Within r²SCAN, Fe3CoMn2 [P4/mmm] (P = 10 GPa) (remark: doubtful) is found to have a calculated band gap E_g of 0.00 eV. Within GGA-PBEsol, CsGeH3 [R3m] is found to have a calculated band gap E_g of 1.59 eV. Within HSE, monoclinic Cu2SiS3 [Cc] (+5.4% shear strain between [010] and [100]) is found to have a calculated band gap E_g of 2.49 eV. In the lab, unstrained Cu2SiS3 (Cc) shows a band gap of 2.56 eV (powder). BaAu2SiTe3Se [P1] was studied in HSE, where its calculated band gap E_g equals 1.13 eV. Within HSE, orthorhombic ZnGeN2 [Pna21] (+2% uniaxial strain along [100]) is found to have a calculated band gap E_g of 3.20 eV. In the lab, unstrained ZnGeN2 (orthorhombic, Pna21) shows a band gap of 3.3 eV. Within GGA-PBEsol, RbTaF6 [Fm-3m] (under uniaxial strain of +3% in the [111] direction, other dimensions fixed) is found to have a calculated band gap E_g of 6.65 eV. VFeF6 [R-3] was studied in HSE12 (remark: doubtful), where its calculated band gap E_g equals 3.49 eV. Pb4SSe2Te [R3m] was studied in PBE0, where its calculated band gap E_g equals 1.46 eV. Within WC, ZrTiHf2O8 [Immm] is found to have a calculated band gap E_g of 2.59 eV. Heusler TaCo2Ga (ε_biax = -3.6% in the (001) plane) was studied in GGA-PBEsol, where its calculated band gap E_g equals 0.00 eV. Within r²SCAN, RbKAuAs [P21/m] is found to have a calculated band gap E_g of 1.22 eV. Within r2SCAN0+SOC, NaTl3Br4 [Cmmm] is found to have a calculated band gap E_g of 3.26 eV. Within DD-r2SCANH, InAl5PAs5 [Pmm2] is found to have a calculated band gap E_g of 2.11 eV. LaCuS2 [P3m1] (P = 3 GPa) was studied in r2SCANh, where its calculated band gap E_g equals 2.36 eV. Pb2ZnO2Cl2 [C2/m] was studied in BEEF-vdW, where its calculated band gap E_g equals 2.79 eV. La2RuP [Amm2] was studied in HSEsol, where its calculated band gap E_g equals 0.00 eV. Within r²SCAN, alpha-TiCr2 (+3.38% shear, axes [001] and [110]) is found to have a calculated band gap E_g of 0.00 eV. Within HSE, Fe3RuAl8 [Immm] is found to have a calculated band gap E_g of 0.96 eV. ScPt2Zn3 [P6/mmm] ((0001) plane strained biaxially by +1%, remaining dimensions unchanged) was studied in HISS, where its calculated band gap E_g equals 0.00 eV. Within HSE, LiAlSe2 [P-3m1] (on the lattice of LiAlS2) is found to have a calculated band gap E_g of 2.55 eV. Experiment gives unstrained LiAlSe2 (Pna21) a band gap of 3.6 eV (powder, optical band gap). CsZnBiF6 [P312] (ε_biax = -0.5% in the (10-10) plane) was studied in r2SCANh, where its calculated band gap E_g equals 5.76 eV. Ga2Se2Te [I41md] (-1% uniaxial strain along [001]) was studied in HSEsol, where its calculated band gap E_g equals 2.50 eV. FrRb2Ag3As2 [R-3m] was studied in HSE, where its calculated band gap E_g equals 1.88 eV. chalcopyrite AgAlS2 [I-42d] (P = 1 GPa) was studied in r2SCANh, where its calculated band gap E_g equals 3.23 eV. In experiments on AgAlS2 (I-42d) at ambient pressure, the band gap is 3.13 eV (single crystal, room-temperature gap).